Simulation summary

SevenNet-0 (machine-learned potential) predicts that WTiC (P3m1) (-1% biaxial strain parallel to (10$\bar{1}$0)) has an energy relative to the unstrained cell of 3.303 meV/atom and a mean in-plane stress, positive in tension of -4.092 GPa. DFT (PBEsol) predicts that NiSbSe$_{4}$ (P2/m) (+1.5% biaxial strain parallel to (001)) has a longest distance from Ni to its first shell of neighbours of 2.466 Å and a strain normal to the (001) plane of -1.300 %. DFT-LDA gives Al$_{2}$GaN$_{3}$ (P6$_{3}$mc) (remark: doubtful: it includes the strain energy of another functional's geometry) an energy of formation of -1.45 eV/atom. vdW-DF2 predicts that a two-dimensional crystal of SnZrSe$_{4}$ has a work function of 6.11 eV. DFT (PBEsol) predicts that NiCo$_{2}$Ru$_{2}$ (R3m) has a net moment of 0.70 μB/atom. HSE06@PBE predicts that SnGe$_{2}$SiO$_{8}$ (Imm2) (external pressure of 8 GPa) has a computed band gap of 4.12 eV. DFT (r2SCAN) predicts that Al$_{6}$NbTi (Cmmm) has an energy of formation of -0.46 eV/atom. DFT (r2SCAN) gives w-BN (P63mc) a computed smallest direct gap of 8.958 eV. Experimentally, BN (hexagonal (h-BN), P63/mmc) has a smallest direct gap of 6.45 eV (film, doped, 300 K, photocurrent excitation spectroscopy). PET-OMat-S+D3(BJ) (machine-learned potential) gives ordered In$_{0.5}$Al$_{0.5}$N (P3m1) a volume of 13.0 Å³/atom. DFT (PBEsol) gives high quartz (silicon dioxide) an energy of formation of -2.87 eV/atom. Experimentally, SiO2 (alpha, P3121) has a formation enthalpy of -910.94 kJ/mol (298 K). DFT (PBEsol) gives Ga3AlN2P2 (Cm) (-0.8% uniaxial strain along [010]) a volume of 15.1 Å³/atom. DFT (PBEsol) predicts that LN-type zinc metatitanate has a density of 5.253 g/cm³, a mean distance to the nearest neighbour of 1.889 Å, a lattice constant a of 5.075 Å, a lattice constant c of 13.71 Å and a mean distance from the Ti site to its 6 nearest neighbours of 1.984 Å. In experiments on ZnTiO3 (R3c), a = 5.095, c = 13.718 Å (powder X-ray diffraction). In experiments on ZnTiO3 (R-3), the density is 5.16 g/cm³. SevenNet-l3i5 (machine-learned potential) gives copper (Cu) (Fm$\bar{3}$m) a volume of 11.8 Å³/atom. Experiment gives it a volume of 11.58 Å³/atom (diffraction). DFT (PBEsol) gives Hf2SnSiO8 (P-1) (+0.5% biaxial strain in the (010) plane) an energy relative to the unstrained cell of 0.547 meV/atom and a mean in-plane stress, positive in tension of 1.876 GPa. PET-OMat-S (machine-learned potential) gives a two-dimensional crystal of GeBi$_{2}$Te$_{4}$ (under an in-plane biaxial strain of +2%) an energy relative to the unstrained cell of 4.278 meV/atom and a mean in-plane stress, positive in tension of 1.425 N/m. PBE+U predicts that V$_{6}$KO$_{15}$F (Amm2) has a volume of 11.8 Å³/atom.